Simulation summary

crystal, space group, case, expt., functional, theoretical band gap [eV]
Mg3SSe2, I-4m2, "(100) surface, 6.2 Å film", -, HSE06@PBE, 3.56
Mg₃NiC₄(010), "Immm, no. 71", d_slab = 10.8 Å, -, r²SCAN, 0.00
diamond (carbon), -, "(110) slab, slab thickness 20.1 Å, H-passivated", "bulk C (diamond, Fd-3m): band gap = 5.48 eV (298 K)", GLLB-SC, 5.10
Cd4S3Te, Amm2, -, -, HSE06@PBE, 0.94
hexagonal PrH₃O₃, -, -, -, HSE06, 4.57
α-Ga2O3, R-3c, "(0001) surface, 4.5 Å film", "bulk Ga2O3 (α, corundum, R-3c): band gap = 5.1 eV", LDA, 2.22
zirconium titanate, "I4₁/amd, no. 141", -, "ZrTiO4 (alloy, Pbcn): band gap = 3.65 eV (diffuse reflectance at room temperature)", HSE03, 4.72
chalcopyrite copper thiogallate(110), "I-42d, no. 122", d_slab = 7.5 Å, "bulk CuGaS2 (I-42d): band gap = 2.5 eV (10 K, free-exciton photoluminescence)", HSEsol, 2.63
1T-platinum(IV) selenide, "P-3m1, no. 164", "two-dimensional structure, layer count 3", "PtSe2 (1T, P-3m1): band gap = 1.79 eV (monolayer, scanning tunneling spectroscopy)", LDA+SOC, 0.00
B2 ruthenium monoaluminide(110), "Pm-3m, no. 221", d_slab = 10.5 Å, "bulk RuAl (Pm-3m): band gap = 0 eV (metallic, no gap)", r²SCAN, 0.00
wolframite-type scandium orthotantalate, -, -, -, LDA, 3.89
Sn2ZnO3, P21/m, "sheet, 1 layer", -, PBE+D3(BJ), 2.33